Computed values

| Crystal | Symmetry | System | Functional | Remark | Result | experimental value |
|---|---|---|---|---|---|---|
| AlInSc3N5 | Imm2 | - | optB88-vdW | doubtful: it includes the strain energy of another functional's geometry | mixing energy relative to Al2Sc3N5 and In2Sc3N5 in the Immm structure 41.45 meV per atom | - |
| BiSbP2O10 | No. 2 | - | PBE | - | orientationally averaged effective hole mass (harmonic average) 2.615 m_e | - |
| 3C-SiC | F-43m | - | MS2 | - | atomic volume 10.4 Å³ per atom | volume = 10.35 Å³/atom (diffraction) |
| A15 Nb3In | - | - | SCAN | - | N(E) within ~0.4 eV of E_F 1.234 states/eV per atom | - |
| Hf3Zr2C2N3 | No. 8 | - | r2SCAN | - | N(E) within ~0.4 eV of E_F 0.221 states/eV per atom | - |
| W-Al compound WAl5 | No. 182 | (10-10) surface, thickness t = 4.2 Å | PBE | - | theoretical electronic band gap 0.00 eV | - |
| K5Cl4Br | R-3m | Sr substituting for K (site 2 of 3), 20% Sr | PBE | - | length of lattice vector a 4.417 angstrom; cell parameter along the c axis 59.04 angstrom | - |
| BeZn2S3 | P3m1 | - | r2SCAN | - | theoretical electronic band gap 3.40 eV | - |
| Pb2Zr2Se5S | No. 6 | - | rev-vdW-DF2 | - | calculated density 6.329 g/cc; mean nearest-neighbour distance 2.702 angstrom; length of lattice vector a 6.660 angstrom; unit-cell edge length b 3.848 angstrom; cell parameter along the c axis 10.71 angstrom; interaxial angle β in the conventional cell 101.9 degrees | - |
| lithium gallium germanide (LiGaGe) | No. 186 | (11-20) surface, thickness t = 8.4 Å | PBEsol | - | mean nearest-neighbour distance 2.562 angstrom; film thickness t from the outermost nuclear positions 6.531 angstrom; minimum interatomic distance 2.467 angstrom | - |
| Li2ClBr | P4/mmm | (110) surface, 16.0 Å film | TPSS | - | IP 6.95 eV | - |
| hcp Ni | P63/mmc | (0001) surface, 4.0 Å film | EAM (force field) | - | surface formation energy 1.75 J m⁻² | Ni (Fm-3m): mean surface energy = 2.28 J/m² |
| Pb2Ge2Se3Te3 | No. 8 | - | PBEsol | - | N(E) within ~0.4 eV of E_F 0.507 states/eV per atom | - |
| Ti-W compound TiW | No. 65 | (100) surface, thickness t = 6.3 Å | r2SCAN | - | surface formation energy 2.89 J m⁻² | - |
| Al4Sb2AsP | No. 111 | - | WC | - | atomic volume 25.6 Å³ per atom | - |
| Ga2LaYO6 | R32 | - | r2SCAN | doubtful | orientationally averaged effective hole mass (harmonic average) 1.655 m_e | - |